LDA predicts that CuAlO2 (I4mm) (pressure: 8 GPa) has an electronic DOS in a window of about ±0.2 eV centered on the Fermi energy of 0.293 states/eV per atom and an average electron speed at the Fermi level of 3.121 10⁵ m/s. PBEsol gives LaLuO3 (P3m1) (remark: doubtful) a direction-averaged hole mass m_h (harmonic mean) of 1.074 m₀. r2SCAN gives calcite-type ZnCO3 a computed electronic band gap of 4.34 eV. LDA gives SnCd2Se2Te (P3m1) an electronic DOS in a window of about ±0.2 eV centered on the Fermi energy of 0.155 states/eV per atom. In the lab, HfPtSi (Pnma) shows a volume of 15.91 Å³/atom (diffraction). r2SCAN predicts that HfPtSi (Pnma) has a volume of 16.0 Å³ per atom. PBE+D3(BJ) gives ordered GaTe0.5S0.5 (P-6m2) (-0.75% (0001) biaxial strain) a frequency of the lowest Γ-point optical mode (negative values denote imaginary frequencies) of 21.74 cm-1. PBE+D3(BJ) predicts that Nb2O3Se (P3m1) (+3% (0001) biaxial strain) has a volume of 14.8 Å³ per atom. PBEsol gives a sheet of SnSeTe an electronic DOS in a window of about ±0.2 eV centered on the Fermi energy of 0.630 states/eV per atom.